| crystal | symmetry | system | theory | remark | volume [Å³ per atom] | measured |
|---|---|---|---|---|---|---|
| MgAl2S2Se2 | R-3m | -0.8% biaxial strain in the (0001) plane | MACE-MPA-0+D3(BJ) (machine-learned potential) | - | 22 | - |
| SnGe2O6 | C2, #5 | - | r2SCAN meta-GGA | - | 15 | - |
| ScPb2PS6 | Fm-3m, #225 | P = 4 GPa | MACE-MPA-0 (machine-learned potential) | - | 20 | - |
| K | Im-3m | - | DFT (PBEsol) | - | 71 | volume = 72.23 Å³/atom (78 K, diffraction) |
| Be12Ti | I4/mmm | +2.25% biaxial strain in the (100) plane | DFT (PBE) | - | 9 | - |
| AgBiNCl | R3m, #160 | P = 1.5 GPa | rev-vdW-DF2 | - | 19 | - |
| Sc2YAl2N5 | C2/m, #12 | - | rev-vdW-DF2 | - | 11 | - |
| SnPtS4 | P2/m, #10 | -2.25% (001) biaxial strain | DFT-LDA | - | 18 | - |
| zinc blende ZnS | - | +3% (001) biaxial strain | BLYP | - | 22 | unstrained ZnS (F-43m): volume = 19.84 Å³/atom (diffraction) |
| Ti5Pt3Si8 | Pm, #6 | - | r2SCAN meta-GGA | - | 15 | - |
| TiNb3Si2C6 | P3m1, #156 | - | PET-OMAD-S (machine-learned potential) | - | 13 | - |
| AlInO2Se | P2/m, #10 | P = 10 GPa | DFT (PBEsol) | - | 14 | - |
| 1T-HfS2 | P-3m1 | -1.5% biaxial strain in the (0001) plane | PET-OMAD-S+D3(BJ) (machine-learned potential) | - | 20 | - |
| FeAu2Ni | P4/mmm | - | SevenNet-l3i5 (machine-learned potential) | doubtful: it relaxed to a cell whose proportions differ from the given one's by over 8% | 15 | - |
| Al2SeTe2 | R-3m, #166 | - | DFT-LDA | - | 24 | - |
| Cr2Ga | I4/mmm, #139 | - | LAK | - | 13 | - |
| ScLiC2 | P4/nmm, #129 | - | PET-OMat-S (machine-learned potential) | - | 11 | - |
| BaPbNb2O6 | P4/mmm | P4/mmm order with 33% unlike pairs | r2SCAN meta-GGA | - | 14 | - |
| BaAlGe | P-6m2, #187 | - | vdW-DF2 | - | 31 | - |
| ordered Sn0.125Ge0.875 | Cm, #8 | - | GFN1-xTB (tight binding) | - | 25 | - |
| ZnCdTe2 | P3m1 | -0.75% uniaxial strain along [11-20] | DFT (PBE) | - | 33 | - |
| ordered Sn0.5Ge1.5SiN4 | Pm, #6 | -0.8% axial strain in the [010] direction | DFT (PBEsol) | - | 12 | - |
| TlAlAs2 | P4/mmm | - | r2SCAN meta-GGA | - | 22 | - |
| Sn2ZnTe3 | P-3m1 | - | PET-MAD-S 1.6 (machine-learned potential) | - | 29 | - |
| B3 AlSb | - | -3% axial strain in the [001] direction | SevenNet-0 (machine-learned potential) | - | 30 | unstrained AlSb (F-43m): volume = 28.86 Å³/atom (diffraction) |
| ordered Rb0.8Li0.2F | R-3m, #166 | - | SevenNet-0 (machine-learned potential) | - | 20 | - |
| B2 TaRu | Pm-3m | - | PET-OMat-S (machine-learned potential) | - | 16 | volume = 16.19 Å³/atom (diffraction) |
| double perovskite LiLa2RuO6 | - | -1.5% (010) biaxial strain | PET-OMat-S (machine-learned potential) | - | 12 | unstrained LiLa2RuO6 (P21/c): volume = 12.20 Å³/atom (diffraction) |
| AcN | P6_3mc, #186 | +0.75% (0001) biaxial strain | r2SCAN meta-GGA | - | 25 | - |
| TaNb2P3 | Cm, #8 | ordered, space group Cm, 50% unlike pairs | DFT (PBEsol) | - | 16 | - |
| PbMgS2 | P3m1 | - | DFT (PBEsol) | - | 28 | - |
| Cs2TlBiBr6 | P4/mmm | P4/mmm order with 33% unlike pairs | DFT (PBE) | - | 44 | - |